[DFT-r2SCAN] SrIn2Sn2 (R-3m): computed band gap in the presence of spin-orbit coupling = 0.00 eV
[DFT-r2SCAN] ordered AcMg0.75Cd0.25 (P4/mmm, #123): computed band gap in the presence of spin-orbit coupling = 0.00 eV
[DFT-r2SCAN] Hf2FeAu (P4/mmm, #123): computed band gap in the presence of spin-orbit coupling = 0.00 eV
[r2SCAN+rVV10] Rb2Al2Sb3 (C2/m): computed band gap in the presence of spin-orbit coupling = 0.00 eV
[DFT-r2SCAN] Sr2Au4In3Al (P-4m2): computed band gap in the presence of spin-orbit coupling = 0.00 eV
[DFT-r2SCAN] YbRu4B4 (I41/acd): computed band gap in the presence of spin-orbit coupling = 0.00 eV
[DFT-r2SCAN] Ni6Pd2Pt (P42/mnm, #136): computed band gap in the presence of spin-orbit coupling = 0.00 eV
[DFT-HSE06] BiF4 (I41/amd): computed band gap in the presence of spin-orbit coupling = 0.00 eV
[DFT-r2SCAN] Hf2Pd3In (Cmmm, #65): computed band gap in the presence of spin-orbit coupling = 0.00 eV
[DFT-r2SCAN] KBaHg6 (P-6m2, #187): computed band gap in the presence of spin-orbit coupling = 0.00 eV
[DFT-r2SCAN] LaPt2Al2 (P4/nmm, #129): computed band gap in the presence of spin-orbit coupling = 0.00 eV
[DFT-r2SCAN] HfZrFeSi2 (C2/m): computed band gap in the presence of spin-orbit coupling = 0.00 eV
[DFT-r2SCAN] Fe3CuSb12 (R-3, #148): computed band gap in the presence of spin-orbit coupling = 0.00 eV
[DFT-r2SCAN] CePa2Pu3N6 (C2/m): computed band gap in the presence of spin-orbit coupling = 0.00 eV
[DFT-r2SCAN] TaCrGa (Imma, #74): computed band gap in the presence of spin-orbit coupling = 0.00 eV
[DFT-r2SCAN] B11 TiAu (P4/nmm): computed band gap in the presence of spin-orbit coupling = 0.00 eV
[r2SCAN+rVV10] Y5In2Te2 (Cmce, #64): computed band gap in the presence of spin-orbit coupling = 0.00 eV
[DFT-r2SCAN] Sc2IrPt3Ge4 (P-4m2, #115): computed band gap in the presence of spin-orbit coupling = 0.00 eV
[DFT-r2SCAN] Pt3Bi2Sb (Cmcm, #63): computed band gap in the presence of spin-orbit coupling = 0.00 eV
[DFT-r2SCAN] U2Pt2Sn (P42/mnm, #136): computed band gap in the presence of spin-orbit coupling = 0.00 eV [experiment: band gap 0 eV (a metal, no gap)]
[r2SCAN+rVV10] Ca2SnSb4 (P-4m2): computed band gap in the presence of spin-orbit coupling = 0.00 eV
[r2SCAN+rVV10] Sc4HfSb5 (Immm, #71): computed band gap in the presence of spin-orbit coupling = 0.00 eV
[DFT-r2SCAN] Y2HfRh5Ga2 (P4/mbm, #127): computed band gap in the presence of spin-orbit coupling = 0.00 eV
[DFT-r2SCAN] Rb2Ta3S6 (Cmc21, #36): computed band gap in the presence of spin-orbit coupling = 0.00 eV